DFT results

tetragonal BaLi<sub>4</sub>N<sub>2</sub> in I4<sub>1</sub>/amd by PBE → formation energy -0.42 eV/atom
monoclinic MnPbCl<sub>2</sub>I<sub>2</sub> in P2/m by MACE-MPA-0+D3(BJ) (machine-learned potential) → formation energy -1.08 eV/atom
SnGe in P63mc by PBE (remark: doubtful: it includes the strain energy of another functional's geometry) → formation energy 0.10 eV/atom
TiAlGa2O6 in R3 by MACE-MPA-0 (machine-learned potential) → formation energy -2.50 eV/atom
Pb2SeSO6 in Pm by MACE-MPA-0 (machine-learned potential) → formation energy -1.33 eV/atom
Ag4In3Sn in Pmm2 by PET-OMat-S (machine-learned potential) → formation energy -0.02 eV/atom
Be2Co4GaGe in R-3m by PET-OMat-S (machine-learned potential) → formation energy -0.32 eV/atom
trigonal Al<sub>3</sub>Ni<sub>2</sub>Sc in P-3m1 by PBEsol → formation energy -0.54 eV/atom
rhombohedral ordered FeSn<sub>0.125</sub>Ge<sub>0.125</sub>Si<sub>0.75</sub> in R3 by PBE → formation energy -0.28 eV/atom
TiSn3S4Te2Se2 in C2/m by PBEsol → formation energy -0.50 eV/atom
ZnAlCrS4 in Imma by PET-OMat-S (machine-learned potential) → formation energy -0.90 eV/atom
Pt2Ni5 in R-3m by PBEsol → formation energy 0.03 eV/atom
trigonal ordered Sn<sub>0.5</sub>Si<sub>4.5</sub>C in P3 by PBE → formation energy 0.12 eV/atom
tetragonal ScLaAs<sub>2</sub>O<sub>8</sub> in I-4m2 by r2SCAN (remark: doubtful: it includes the strain energy of another functional's geometry) → formation energy -2.49 eV/atom
monoclinic BiSnSbTe<sub>4</sub> in P2 by PW91 (remark: doubtful: it includes the strain energy of another functional's geometry) → formation energy -0.12 eV/atom
orthorhombic TlAgTe in Pnma by PBE → formation energy -0.21 eV/atom [experiment: formation enthalpy -63.59 kJ/mol (298 K, EMF)]
gamma-Ge3N4 in Fd-3m by TPSS (remark: doubtful: it includes the strain energy of another functional's geometry) → formation energy 0.03 eV/atom [experiment: Ge3N4 (phase not stated): formation enthalpy -15.7 kcal/mol (298 K)]
rhombohedral MoAsI in R3m by PBE+D3(BJ) → formation energy -0.09 eV/atom
MgCdGe2As4 in I-4 by SevenNet-0+D3(BJ) (machine-learned potential) → formation energy -0.15 eV/atom
cubic ordered CdTe<sub>0.75</sub>Se<sub>0.25</sub> in P-43m by PET-MAD-S 1.6+D3(BJ) (machine-learned potential) → formation energy -0.58 eV/atom
orthorhombic Ni<sub>3</sub>PdIr<sub>2</sub>Si<sub>3</sub> in Amm2 by PET-OMat-S (machine-learned potential) → formation energy -0.56 eV/atom
tetragonal WGeSi in I4mm by LAK (remark: doubtful: it includes the strain energy of another functional's geometry) → formation energy 0.05 eV/atom
monoclinic MoTa<sub>3</sub>W<sub>4</sub> in Pm by PET-OMat-S (machine-learned potential) → formation energy 0.07 eV/atom
MoRu2IrO8 in Pm by MS2 (remark: doubtful: it includes the strain energy of another functional's geometry) → formation energy -1.33 eV/atom